formula  space group  system  method  remark  result  expt.
triclinic cupric tungstate  -  -  LAK  -  calculated energy gap 1.6 eV  band gap 2.3 eV
ZrIrSn  P6̄2c, No. 190  -  r2SCAN  -  lattice parameter along the a axis 7.345 Å; c-axis length 7.401 Å  a = 7.321, c = 7.322 Å (single crystal, single-crystal X-ray diffraction)
xenotime-type lutetium(III) phosphate  -  -  r2SCAN+D3  -  incompressibility 167 GPa  bulk modulus 184 GPa (powder, high-pressure X-ray diffraction)
manganese(II) aluminate spinel  -  -  AM05  -  stiffness matrix element C33 265 GPa; stiffness matrix element C44 91.6 GPa; stiffness matrix element C66 91.6 GPa  C44 124.9 GPa (single crystal, Brillouin scattering)
phenakite (beryllium orthosilicate)  -  -  HSE06+D3  -  incompressibility 197 GPa  bulk modulus 201 GPa (phenakite, single crystal, isothermal, single-crystal XRD compression)
CeNiC₂  Amm2, No. 38  -  revTPSS  -  formation energy from the elements -0.3 eV atom⁻¹  -
uranium trisilicide  Pm3̄m, No. 221  -  optB86b-vdW  -  lattice parameter along the a axis 4.023 Å  a = 4.035 Å (Cu3Au type)
CdCl2-type iron dichloride  -  -  AM05  it relaxed far from the starting structure  average volume per atom 31 Å^3/atom  volume 21.91 Å³/atom (diffraction)
rubidium tetrachloroaurate(III)  C2/c, No. 15  -  BEEF-vdW  -  lattice parameter along the a axis 12.744 Å; cell length b 6.065 Å; c-axis length 10.458 Å; angle β between lattice vectors a and c 102.16 degrees  b = 5.902 Å (crystal structure determination, on the paper's own axes)
chalcopyrite-type zinc silicon diphosphide  -  on the r2SCAN structure  r2SCAN with independent particles and HSE06's gap, where absorption reaches 1 per μm  -  calculated Eg^opt 2.91 eV  band gap 2.15 eV (chalcopyrite, single crystal, 77 K, pseudodirect, lowest of three valence bands, polarized optical absorption)
orthorhombic LuFeO3  Pnma  on the r2SCAN+U structure  B3LYP  -  calculated energy gap 3.6 eV  optical gap 2.06 eV (orthorhombic perovskite, powder, UV-visible absorbance)
α-strontium metasilicate  C2/c, No. 15  -  PBEsol  -  calculated minimum direct band gap 4.70 eV  -
CsCl-type LuPd  Pm3̄m, No. 221  -  BLYP  -  average volume per atom 21 Å^3/atom  volume 20.04 Å³/atom (diffraction)
MnP-type platinum monogermanide  Pnma, No. 62  -  r2SCAN  -  E_coh 5.24 eV atom⁻¹  -
α-caesium chloride  -  -  vdW-DF3-opt2  -  frequency of the q = 0 transverse optical mode 104 cm⁻¹  zone-centre TO phonon 100.9 cm⁻¹
Ba5(BO3)3F  Pnma  -  PBE+D3  -  lattice parameter along the a axis 7.623 Å; cell length b 14.849 Å; c-axis length 10.303 Å  a = 7.608, b = 14.83, c = 10.287 Å (293 K, diffraction, on the paper's own axes)
BaHgS₂  Pmc2₁, No. 26  -  PBE  -  average volume per atom 29 Å^3/atom  volume 27.86 Å³/atom (296 K, diffraction)
caesium tetrachloromercurate  Pnma, No. 62  -  vdW-DF3-opt2, Reuss's bound, as under hydrostatic pressure  -  incompressibility 12 GPa  -
A15 V₃Ir  -  -  vdW-DF-cx  -  compressional wave velocity vp 6.31 km s⁻¹; shear sound velocity 3.46 km s⁻¹; Debye temperature (ΘD) 483 K  Debye temperature 460 K (calorimetric, specific heat)
A15 vanadium-gallium  -  -  r2SCAN+D4  -  formation energy from the elements -0.3 eV atom⁻¹  -
ordered chalcopyrite zinc tin diphosphide  -  -  r2SCAN  -  isotropic shear modulus 43.5 GPa; isotropic transverse contraction ratio 0.247; stiffness matrix element C11 108 GPa; stiffness matrix element C12 50.5 GPa; stiffness matrix element C13 52.8 GPa; stiffness matrix element C44 57.3 GPa  -
Mn3B4  Immm  -  vdW-DF-cx  -  average volume per atom 8 Å^3/atom  volume 8.24 Å³/atom (diffraction)
zinc-blende ZnSe  F-43m  -  LDA  -  stiffness matrix element C33 97.2 GPa; stiffness matrix element C44 42.9 GPa; stiffness matrix element C66 42.9 GPa  C44 39.6 GPa (single crystal, 298 K)
BaGa₂Ge₂O₈  P2₁/c, No. 14  -  r2SCANh  -  static k value 7  static permittivity 7 (P21/a, ceramic, at ~13 GHz, 98% dense)
uranium diarsenide  P4/nmm, No. 129  -  PBEsol  -  formation energy from the elements -0.6 eV atom⁻¹  formation enthalpy -251 kJ/mol (298 K)
triiron phosphide  I4̄, No. 82  -  r2SCAN+rVV10  -  average volume per atom 11 Å^3/atom  -
Fe2Ge3  P-4c2  -  rVV10  -  net magnetic moment μ 0.0 μB per atom  -
A15 triniobium aluminide  Pm3̄n, No. 223  -  HSE06+D3  -  Debye temperature (ΘD) 279 K  Debye temperature 290 K
rhenium monosilicide  P2₁3, No. 198  -  rVV10  -  lattice parameter along the a axis 4.832 Å  a = 4.775 Å (FeSi type)
columbite manganese(II) niobate  -  -  r2SCAN  -  spin magnetic moment of Mn 4.11 μB  -
OsO2  P42/mnm  -  LAK  -  lattice parameter along the a axis 4.558 Å; c-axis length 3.232 Å  a = 4.51, c = 3.19 Å (tetragonal)
manganomanganic oxide  I4₁/amd, No. 141  -  r2SCAN+D3  D3 may have made this false  lattice parameter along the a axis 5.733 Å; c-axis length 9.385 Å  a = 5.76, c = 9.41 Å (hausmannite)